| formula | symmetry | case | method | remark | result | measured |
|---|---|---|---|---|---|---|
| zero-dimensional perovskite Cs4PbBr6 | - | - | r²SCAN | the highest polar mode's | TO phonon at Γ 103 cm⁻¹ | - |
| Cd4As2Br3 | #205 | - | B3LYP | - | energy of formation -0.67 eV per atom | - |
| PbB4O7 | #31 | - | rev-vdW-DF2 | - | lattice constant a 10.881 Å; lattice constant b 4.472 Å; lattice constant c 4.264 Å | a = 10.86, b = 4.463, c = 4.251 Å (293 K, diffraction, on the paper's own axes) |
| B2 CoAl | - | - | MS2 | - | energy of formation -0.56 eV per atom | formation enthalpy = -26.4 kcal/mol (298 K) |
| CsErZnSe3 | Cmcm | - | BLYP | - | energy of formation -1.47 eV per atom | - |
| PbVO3Cl | Pnma | - | r2SCAN+D3 | - | energy of formation -2.10 eV per atom | - |
| NiWO4 | P2/c | - | PET-OMATPES (a learned potential that was trained on r2SCAN), at its own relaxed structure and not DFT's | - | energy of formation -1.94 eV per atom | formation enthalpy = -270.9 kcal/mol (298 K) |
| A15 Nb3Sn | #223 | - | HSE06+D3 | - | energy of formation -0.34 eV per atom | NbSn0.3333 (alloy, Pm-3n): formation enthalpy = -21.59 kJ/mol (298 K, Knudsen effusion mass spectrometry at high temperature) |
| InSb | - | - | LDA | - | bulk modulus 46 GPa | bulk modulus = 46.9 GPa (298 K, from single-crystal elastic constants) |
| CsHoZnTe3 | #63 | - | optB86b-vdW | 4f levels left out | theoretical least direct gap 1.31 eV | band gap = 2.12 eV (orthorhombic, approximate) |
| H-phase Ti2CS | - | - | r2SCAN, Reuss's bound at 300 K | - | bulk modulus 181 GPa | bulk modulus = 191 GPa (powder, synchrotron X-ray diffraction in a diamond anvil cell to 47 GPa) |
| Pt5Se4 | P21/c | - | vdW-DF-cx | - | volume 18.6 Å³ per atom | volume = 18.35 Å³/atom (diffraction) |
| B1 CaS | - | - | LAK | - | TO phonon at Γ 227 cm⁻¹ | zone-centre TO phonon = 229 cm⁻¹ |
| Fe2MnGa | Fm-3m | - | PBEsol | - | theoretical band gap 0.00 eV | - |
| Li2In2SiSe6 | Cc | on the r2SCAN+rVV10 structure | PBE0 | - | theoretical band gap 3.12 eV | band gap = 2.54 eV (powder) |
| perovskite BaZrS3 | #62 | - | r2SCAN0 | - | energy of formation -2.24 eV per atom | - |